DFT results

PbSn intermetallic (space group I-4m2, No. 119)
functional: GGA-PBE
DOS near EF (about ±0.2 eV): 0.585 states/eV per atom
average band velocity magnitude at EF: 11.52 10⁵ m/s

moissanite-6H (silicon carbide), initial symmetry P63mc, configuration 2
functional: GFN1-xTB (tight binding)
total energy with respect to the P3m1 structure: 2.01 meV per atom

lead tin niobium oxide Pb2SnNb3O9 (space group P4/mmm, No. 123)
functional: GGA-PBE
crystallographic density Dx: 7.812 g/cc
nearest-neighbor distance averaged over all atoms: 2.203 Å
lattice constant a: 4.076 Å
unit-cell parameter c: 12.23 Å
average Nb-site bond length (6 nearest neighbors): 2.038 Å

CoCO3 (space group R-3c)
functional: MACE-MPA-0 (machine-learned potential)
remark: without LO-TO splitting
highest-frequency Γ mode without LO–TO splitting: 1125 cm-1

In2AlAs3 (space group P3m1)
functional: GGA-PBE
E_f: -0.30 eV per atom

Ti5C2N3 (space group I4/mmm, No. 139), under biaxial strain of +0.5% in the (110) plane
functional: revTPSS
DOS near EF (about ±0.2 eV): 0.331 states/eV per atom

indium monotelluride (space group P6_3/mmc, No. 194)
functional: PBEsol+D3(BJ)
lowest zone-center optical phonon frequency (negative if imaginary): 22.27 cm-1

NiAs-type molybdenum mononitride (space group P6_3/mmc, No. 194)
functional: r²SCAN
atomic volume: 10.0 A^3/atom
experiment: MoN (P63mc): volume 10.01 Å³/atom (diffraction)